Simulation summary

With r2SCAN+D3(BJ), we obtain for ordered W0.75Mo0.25STe (Pm, No. 6) a length of lattice vector a of 5.907 angstrom, a lattice parameter b of 3.338 angstrom, a unit-cell parameter c of 13.55 angstrom, a ρ_calc of 7.997 g/cc, an average nearest-neighbor distance of 2.545 angstrom and a β (conventional cell) of 91.45 °.
Calculations on BaSrTiPbO6 (Pmm2, No. 25) with r2SCAN meta-GGA yield a length of lattice vector a of 5.739 angstrom, a lattice parameter b of 5.774 angstrom, a unit-cell parameter c of 4.253 angstrom, a ρ_calc of 6.786 g/cc, an average nearest-neighbor distance of 2.112 angstrom and a min. Ba–1NN distance of 2.848 angstrom.
In the lab, unstrained PbTiO3 (P4mm) shows a density of 7.78 g/cm³ (ceramic). In the lab, unstrained PbTiO3 (tetragonal perovskite, P4mm) shows a = 3.904, c = 4.152 Å (300 K). With DFT (PBE), we obtain for tetragonal PbTiO3 (P4mm) (-3.6% biaxial strain in the (110) plane) a length of lattice vector a of 3.803 angstrom, a unit-cell parameter c of 4.580 angstrom, a ρ_calc of 7.609 g/cc, an average nearest-neighbor distance of 1.987 angstrom, a min. Ti–1NN distance of 1.757 angstrom and a d_max from Ti to its first coordination shell of 1.757 angstrom.
With PBE+U, we obtain for KInCr2F10 (Pmma, No. 51) a length of lattice vector a of 7.749 angstrom, a lattice parameter b of 7.661 angstrom and a unit-cell parameter c of 6.444 angstrom.
Experiment gives BaTiO3 (P4mm) a = 3.995, c = 4.034 Å (tetragonal, phase stable 278-393 K) and a density of 6.01 g/cm³ (tetragonal, single crystal). Calculations on tetragonal barium metatitanate (P4mm, No. 99) with DFT (PBE) yield a length of lattice vector a of 3.997 angstrom, a unit-cell parameter c of 4.203 angstrom, a ρ_calc of 5.767 g/cc and an average nearest-neighbor distance of 2.094 angstrom.
Calculations on GeSi5C5Sn (P3m1, No. 156) with DFT (PBEsol) yield a length of lattice vector a of 3.241 angstrom, a unit-cell parameter c of 16.63 angstrom, a ρ_calc of 4.301 g/cc and an average nearest-neighbor distance of 1.945 angstrom.
With PBE+D3(BJ), we obtain for ordered BiSbS1.5Se1.5 (R3m, No. 160) a length of lattice vector a of 4.015 angstrom, a unit-cell parameter c of 55.60 angstrom, a ρ_calc of 6.383 g/cc, an average nearest-neighbor distance of 2.786 angstrom, a min. S–1NN distance of 2.686 angstrom and a d_max from S to its first coordination shell of 2.734 angstrom.
With DFT (PBEsol), we obtain for BaPbZr2O6 (P4/mmm, No. 123) (+1.5% [110] uniaxial strain) a length of lattice vector a of 4.187 angstrom, a unit-cell parameter c of 8.311 angstrom, a ρ_calc of 7.102 g/cc, an average nearest-neighbor distance of 2.250 angstrom, a min. Pb–1NN distance of 2.930 angstrom and a d_max from Pb to its first coordination shell of 2.991 angstrom.